DFT results

Calculations on half-Heusler HfNiSn in F-43m (+1.2% isotropic strain within the (001) plane) with vdW-DF-cx yield a calculated smallest direct gap of 1.058 eV.
Calculations on rhombohedral GaAlN2 in R3m with DFT-PBEsol yield a volume of 10.9 Å³ per atom.
Calculations on ZrCu2Al in Fm-3m (on the lattice of ZrCu2In) with DFT (r2SCAN) yield a density of states within about 0.2 eV of the Fermi level of 0.318 states/eV per atom and a mean Fermi velocity of 7.291 10⁵ m/s.
Calculations on YScN2 in P-4m2 with DFT-PBEsol yield an elastic Debye temperature of 386.5 K.
Calculations on tetragonal GaBP2 in P-4m2 with hybrid DFT (HSE06) yield a calculated smallest direct gap of 1.450 eV.
Experimentally, RuAs2 (Pnnm) at ambient pressure has a thermal conductivity of 16 W/(m K) (polycrystal, 295 K, laser flash). With PET-OMat-S+D3(BJ) (machine-learned potential), we obtain for marcasite-type RuAs2 in Pnnm (at a pressure of 4 GPa) a mean lattice thermal conductivity at 300 K of 39.84 W/(m K) and a mean lattice thermal conductivity at 300 K with a single isotope of each element of 42.25 W/(m K).
With LAK, we obtain for rock-salt SrS in Fm-3m a mean electron mass of 0.44 electron masses.
Calculations on tetragonal YC2 (at a pressure of 3 GPa) with DFT-PBE yield a density of states within about 0.2 eV of the Fermi level of 0.257 states/eV per atom and a mean Fermi velocity of 9.357 10⁵ m/s.